DFT results

SnMgSe₂ (#186) ([11̄00] axis strained uniaxially by +1.6%) was studied in DD-PBE0, where its calculated minimum direct band gap equals 2.127 eV.
Experimentally, unstrained MgBi2O6 (trirutile, P42/mnm) has a band gap of 1.66 eV (powder, UV-Vis diffuse reflectance). trirutile-type MgBi₂O₆ ([001] axis strained uniaxially by +3%) was studied in HSE06, where its calculated minimum direct band gap equals 0.841 eV.